DFT results

Ba3CrN3 (P63/m), (10-11) surface by RPBE → RPBE molecular adsorption energy of N2 -0.14 eV
Au (Cmmm, no. 65) by r²SCAN+rVV10 → ρ_calc 17.48 g/cm³, energy relative to the most stable decomposition products 81 meV/atom, cohesive energy Ec 3.73 eV atom⁻¹, N(EF) 0.28 per eV per atom; vs experimental value: Au (Fm-3m): density = 19.3 g/cm³ (pure), cohesive energy = 3.81 eV per atom (0 K)
Ti2Rb2O5 (Cmce, no. 64) by DD-r²SCANH with spin-orbit coupling → calculated Eg 7.46 eV
Au4Ta5C3 (P3m1, no. 156) by r²SCAN → enthalpy of formation -0.44 eV atom⁻¹
ZrHf3O(11-1) (Cm, no. 8) by r²SCAN → surface energy per unit area 2.07 J/m2
TiZr3Ba4O12 (Im-3m, no. 229) by r²SCAN+rVV10 → enthalpy of formation -3.61 eV atom⁻¹
GaInNiYb(001) (Pnma, no. 62) by r²SCAN (remark: on (001), next to Ga and Yb) → r²SCAN barrier height Eb for dissociative chemisorption of gaseous H2 0.05 eV, r2SCAN activation energy for dissociation of adsorbed H2 0.17 eV, TS energy for H2 bond scission calculated with the r2SCAN meta-GGA 0.05 eV
TiO7N2(10-10) (P31, no. 144) by r²SCAN+U+rVV10 → surface energy per unit area 0.23 J/m2
AlSr2Si2O6N(201) (P-421m, no. 113) by r²SCAN → surface energy per unit area 1.30 J/m2
InZn3LiS5 (P1, no. 1) by HSE06 → calculated smallest direct band-gap energy Eg,dir 3.20 eV, calculated band gap including spin-orbit coupling 3.18 eV
PtPdSb2Se2 (P21, no. 4) by r²SCAN+rVV10 → atomic volume 21.5 Å3/atom
PtCuAl4 (P4/mmm), (001) surface by r²SCAN → surface energy per unit area 1.65 J/m2
CuKO2 (Pnma, no. 62) by a learned potential, on a structure that the potential relaxed and DFT didn't → volume of the MLFF-optimized structure without DFT optimization 17.58 Å3/atom, MLIP formation energy (MLIP-relaxed structure, no DFT relaxation) -1.111 eV atom⁻¹, ΔE_MLIP vs. competing phases (MLIP-relaxed, not DFT-relaxed) 24 meV/atom; vs experimental value: CuKO2 (Cmcm): volume = 17.33 Å³/atom (diffraction)
GaSO4F (C2/c, no. 15) by HSE06 → calculated smallest direct band-gap energy Eg,dir 6.65 eV
CaK2F4 (I4/mmm, no. 139) by EOM-CCSD → average optical absorption energy of the F center from EOM-CCSD 3.09 eV, F-centre transition energy (lowest band component, EOM-CCSD) 2.88 eV, splitting of the F-center band components at the EOM-CCSD level 0.64 eV
AlInMgO4 (P4122, no. 91) by r²SCAN → ρ_calc 5.06 g/cm³, energy relative to the most stable decomposition products 25 meV/atom, cohesive energy Ec 5.41 eV atom⁻¹
Al4CO4 (I-4) by r²SCAN → enthalpy of formation -2.44 eV atom⁻¹; vs experimental value: Al4CO4 (Cmc21): formation enthalpy = -2303 kJ/mol (powder, 298.15 K, vapour pressure measurements)
Ir2TiBa3O9 (P63/mmc, no. 194) by r²SCAN → maximum magnetic moment on an individual atom 0.48 μ_B, net magnetization 0.12 T, abs((N_↑ − N_↓)/(N_↑ + N_↓)) at EF 95 %, energy change from FM to the most stable non-FM ordering 6 meV per magnetic atom
GaRu2Sc (Fm-3m, no. 225) by r²SCAN → magnetization M 0.00 μB/atom
CoFe5Sc3 (P-3m1, no. 164) by r²SCAN → K0 130 GPa
Cs3BS3(10-2) (P21/c, no. 14) by r²SCAN → χ (semilocal DFT) 0.64 eV, ionisation energy I at the semilocal level 3.52 eV
Ru7NiB16 (Imm2, no. 44) by r²SCAN → ρ_calc 7.34 g/cm³, energy relative to the most stable decomposition products 47 meV/atom, cohesive energy Ec 6.40 eV atom⁻¹, N(EF) 0.26 per eV per atom
Pb8CdB6O18 (R-3, no. 148) by r²SCAN → atomic volume 15.4 Å3/atom
W4TaGeB2 (I4/mcm, no. 140) by r²SCAN → enthalpy of formation -0.23 eV atom⁻¹